Simulation summary

According to DFT (PBEsol), NpGa<sub>3</sub> in #123 ([110] axis strained uniaxially by +1.5%) (remark: not the ground state) has a V/N of 18.6 Å^3/atom.
According to DFT (PBEsol), BaMgNi5P2 in P4/mmm (+0.5% uniaxial strain along [110]) has a V/N of 15.1 Å^3/atom.
At the HSE06 hybrid DFT level, MgPb4Se5 in R-3m shows a V/N of 27.5 Å^3/atom.
At the SevenNet-0 (machine-learned potential) level, TiRh<sub>4</sub>ZnCdAl in #99 ([001] axis strained uniaxially by +2%) shows a V/N of 14.8 Å^3/atom.
According to DFT (PBEsol), CdAs2 in I4122 has a V/N of 24.7 Å^3/atom.
At the r2SCAN meta-GGA level, V<sub>3</sub>AlN<sub>2</sub> in #194 shows a V/N of 10.6 Å^3/atom.
According to r2SCAN meta-GGA, MoNb3CrN5 in Imm2 has a V/N of 10.3 Å^3/atom.
According to r2SCAN+D3(BJ)-ATM, Ti8AgPdZn2 in I4/mmm (-1% uniaxial strain along [001]) has a V/N of 16.1 Å^3/atom.
According to rVV10, C<sub>22</sub>H<sub>32</sub>Se<sub>4</sub> in #2 has a V/N of 9.3 Å^3/atom.
At the DFT (PBEsol) level, cesium hexafluorouranate(V) (CsUF<sub>6</sub>) in #148 shows a V/N of 19.4 Å^3/atom. Experimentally, it has a volume of 19.58 Å³/atom (diffraction).
According to r2SCAN meta-GGA, CaTiH<sub>5</sub> in #74 has a V/N of 11.2 Å^3/atom.
According to r2SCAN meta-GGA, NiPdAuZn<sub>3</sub> in #139 has a V/N of 13.7 Å^3/atom.
At the SevenNet-l3i5 (machine-learned potential) level, CoPtAl<sub>2</sub> in #146 shows a V/N of 13.4 Å^3/atom.
According to optPBE-vdW, Ta<sub>5</sub>Cr<sub>2</sub> in #166 has a V/N of 16.4 Å^3/atom.
At the r2SCAN meta-GGA level, Pb<sub>2</sub>ZnS<sub>2</sub>Se in #36 (ε<sub>biax</sub> = -1% in the (001) plane) shows a V/N of 28.6 Å^3/atom.
At the PET-OMat-S (machine-learned potential) level, YNiAlGa in #36 shows a V/N of 17.6 Å^3/atom.
At the rVV10 level, 1T-NbSe2 in P-3m1 (+1.2% uniaxial strain along [11-20]) shows a V/N of 22.8 Å^3/atom. In experiments on unstrained NbSe2 (P-6m2), the volume is 21.56 Å³/atom (diffraction).
According to WC, NiIn<sub>5</sub> in #51 has a V/N of 22.1 Å^3/atom.
According to r2SCAN meta-GGA, Hg4SSe2Te in Pmm2 (at 2 GPa) has a V/N of 29.0 Å^3/atom.
According to MACE-MPA-0 (machine-learned potential), SiGe<sub>3</sub>C in #44 has a V/N of 17.5 Å^3/atom.
According to DFT (PBEsol), ZnMgSe2 in P1 has a V/N of 24.3 Å^3/atom.
According to DFT (PBEsol), Cs<sub>2</sub>NiRhS<sub>4</sub> in #13 ([010] axis strained uniaxially by -1%) has a V/N of 21.1 Å^3/atom.
According to optPBE-vdW, ScAuIn in #189 has a V/N of 21.0 Å^3/atom.
At the PET-OMat-S (machine-learned potential) level, TiNb<sub>4</sub>N<sub>5</sub> in #12 shows a V/N of 10.8 Å^3/atom.
At the DFT (PBEsol) level, Ga<sub>2</sub>NP in #160 (under 8 GPa) shows a V/N of 14.6 Å^3/atom.
According to r2SCAN meta-GGA, RbVN2 in Fd-3m has a V/N of 17.6 Å^3/atom.
According to HSE12s, Ti<sub>5</sub>Ru<sub>3</sub> in #229 has a V/N of 14.8 Å^3/atom.
According to r2SCAN meta-GGA, LiY<sub>2</sub>RuO<sub>6</sub> in #12 (under 10 GPa) has a V/N of 10.5 Å^3/atom.
At the HSE06 hybrid DFT level, Ca<sub>2</sub>AlBiO<sub>6</sub> in #87 shows a V/N of 11.7 Å^3/atom.
At the MACE-MPA-0 (machine-learned potential) level, Ti2RhNi8 in C2/m shows a V/N of 12.0 Å^3/atom.
At the HSE12 level, BaMoS<sub>3</sub> in #221 shows a V/N of 21.5 Å^3/atom.
At the DFT (PBEsol) level, Sr<sub>4</sub>SeTe<sub>3</sub> in #65 ([100] axis strained uniaxially by +2.4%) shows a V/N of 34.8 Å^3/atom.